Crystal	Space group	Case	lab value	Theory	Remark	Result
platinum nickel telluride (Pt₂NiTe₃)	-	(100)-cut slab, approximately 8 Å thick, indexed in the ordered unit cell, with Se on the outermost Te sites	-	PBEsol	-	density of states within about 0.2 eV of the Fermi level 0.449 states/eV per atom
Hf3ZrCN3	Amm2	-	-	PET-OMAD-S (machine-learned potential)	-	volume 11.7 Å³/atom
monoclinic tantalum tin selenide (TaSnSe₄)	No. 10	-	-	PBE+D3(BJ)	-	lattice constant a 5.908 Å; lattice constant b 3.630 Å; lattice constant c 6.774 Å; density 7.038 g/cm³; mean distance to the nearest neighbour 2.619 Å; β of the conventional cell 91.28 °
chalcopyrite MgGeP₂	-	Ga_Mg, 1/8 substitution	-	PBE	-	lattice constant a 5.789 Å; lattice constant c 10.71 Å; mean distance from the doped site to its 4 nearest neighbours 2.429 Å; change in volume per atom -0.513 %
rhombohedral Li₃SbS₃	No. 148	neutral Hᵢ, 28 atoms/cell	-	revPBE	-	calculated widest gap near the Fermi level 1.172 eV; calculated gap between filled and empty levels 0.301 eV
Au	-	(111) film, about 12 Å thick, with Ag for the outermost Au	-	PW91	-	work function 4.60 eV
FeSi-type RuSi	-	neutral V_Ru, 32 atoms/cell	undoped RuSi (P213): band gap 0.26 eV (electrical transport)	HSE06	-	calculated widest gap near the Fermi level 0.674 eV; calculated gap between filled and empty levels 0.000 eV
monoclinic AlGa₄P₄As	No. 8	-	-	r2SCAN	doubtful	mean electron mass 0.33 m_e
luzonite-type Ga₃InP₄	-	-	-	GFN1-xTB (tight binding)	-	energy of mixing from InP and GaP in the F-43m structure -98.55 meV/atom
hexagonal graphite (C)	-	neutral Hᵢ, 36 atoms/cell	-	r2SCAN	doubtful: the moment doesn't fit the electron count, so bands are partly filled on this k-mesh	net spin moment of the cell 0.558 μB; largest spin moment on one atom 0.091 μB
Li2AgP	P63/mmc	-	-	PET-OMat-S (machine-learned potential)	-	elastic constant C44 22.00 GPa
orthorhombic WP	-	-	-	SevenNet-l3i5 (machine-learned potential)	-	energy of formation -0.41 eV/atom
tetragonal K-Na-Au compound KNaAu₂(1 1 0) surface	No. 123	thickness t = 5.3 Å	-	PBE	-	surface energy 0.22 J/m2
monoclinic lead tin sulfide (PbSnS₂)	No. 12	(1 0 0) face, thickness t = 20.6 Å	-	PBEsol	-	mean distance to the nearest neighbour 2.691 Å; distance between the film's outermost nuclei 18.93 Å; shortest distance between two atoms 2.621 Å
sulvanite-type NbCu₃S₄	-	P_S, doped with 25% phosphorus	-	PBE	-	calculated widest gap near the Fermi level 1.498 eV; calculated gap between filled and empty levels 0.000 eV
monoclinic AlSc₂B₅N₈	No. 8	-	-	PBEsol	doubtful: the cell and its end members may not have kept one structure	energy of mixing from Al3B5N8 and Sc3B5N8 in the Cm structure 49.62 meV/atom
MnFeCo6Si8	R3	-	-	revPBE	-	net moment 0.15 μB/atom
Zn2SeO	Cmmm	-	-	SevenNet-l3i5 (machine-learned potential)	-	energy of formation -0.94 eV/atom
β-FeB	Pnma	(001) surface, 7.9 Å film	-	r2SCAN	doubtful: it includes the strain energy of another functional's geometry	surface energy 2.41 J/m2
orthorhombic SnCSi₂₂	No. 38	-	-	HSE06@PBE	-	calculated band gap 0.92 eV
tetragonal cadmium mercury telluride (CdHgTe₂)	No. 115	-	-	r2SCAN	-	volume 35.4 Å³/atom
monoclinic hafnium vanadium selenide (Hf₂VSe₆)	No. 12	-	-	PBE+D3(BJ)	-	lattice constant a 13.53 Å; lattice constant b 3.597 Å; lattice constant c 8.627 Å; density 7.274 g/cm³; mean distance to the nearest neighbour 2.583 Å; β of the conventional cell 106.5 °
orthorhombic Ta-W-Mo compound TaW₃Mo₂	No. 38	-	-	SevenNet-0 (machine-learned potential)	-	volume 16.4 Å³/atom
rhombohedral potassium sodium copper antimonide (K₄NaCuSb₂)	No. 166	-	-	SevenNet-0 (machine-learned potential)	-	volume 34.4 Å³/atom